Simulation summary

We ran r2SCAN+rVV10 on LiInSn2Br6 [R3] and found that its CBM effective mass is 0.70 m_e.
We ran r2SCAN+rVV10 on Cs2CoNbS4 [P-1] and found that its occupied S 3p band center relative to the valence band maximum is -3.25 eV.
We ran r2SCAN on Na2SrV4O12 [P4/nbm] and found that its V/N is 14.6 Å^3/atom. When it is measured, the volume is 14.77 Å³/atom (diffraction).
When the 119Sn Mössbauer spectrum of Ca2ZnSnO5 [Cmc21] is calculated with r2SCAN, the Sn isomer shift relative to CaSnO3 or SnO2 is 0.28 mm/s, the Sn quadrupole splitting is 0.84 mm/s, the principal component of the electric field gradient at the tin site is -8.97 ×10²¹ V/m² and the η of the EFG at Sn is 0.90.
When MgV2O4 [P-1] is calculated with r2SCAN+U shifted to the HSE06 gap, the theoretical excess of the optical onset over the energy gap is 0.32 eV, the photon energy hν at the 10 per micron onset of direct absorption is 3.02 eV, the direct-transition absorption coefficient α(589 nm) is 0.00 per μm and the limiting efficiency of a 0.5-micrometre-thick solar cell based on the direct absorption spectrum is 5.7 %.
When TlH6As3O11 [C2/m] is calculated with r2SCAN, the principal component of the electric field gradient at the thallium site is -10.6 ×10²¹ V/m² and the η of the EFG at Tl is 0.92.
When C26H38Cl2N2O4Ru2 [P-1] is calculated with r2SCAN+rVV10, the shortest H–C bond length is 1.08 angstrom, the shortest C–O bond length is 1.27 angstrom, the shortest N–C bond length is 1.31 angstrom, the NN C–C separation is 1.41 angstrom, the shortest N–Ru bond length is 2.08 angstrom and the shortest Ru–Cl bond length is 2.44 angstrom.
When TlAgPSe3 [P2_1/c] is calculated with r2SCAN+rVV10, the Tl 6s electron count per atom (filled states) is 1.9, the occupied Tl 6s band center relative to the valence band maximum is -4.57 eV, the Tl 6p electron count per atom (filled states) is 1.0, the Ag 4d electron count per atom (filled states) is 9.8, the occupied Ag 4d band center relative to the valence band maximum is -3.49 eV and the P 3p electron count per atom (filled states) is 3.0.
We ran r2SCAN on CsGdCu2P2 [P-3m1] and found that its total magnetic moment per atom is 1.17 μB per atom.
When Nb3V(PO4)6 [P1] is calculated with r2SCAN+U, the elastic constant C45 is 0.2 GPa, the elastic constant C46 is -1.4 GPa and the elastic constant C56 is -7.9 GPa.
We ran r2SCAN on Zr2CuAu [P4mm] and found that its average Bader charge of Cu is -0.55 e and its average Bader charge of Au is -1.22 e.
We ran r2SCAN on EuGaGe [P63/mmc] and found that its log-log slope of magnetic moment versus volume is 0.04 and its inverse volume compressibility is 52.4 GPa.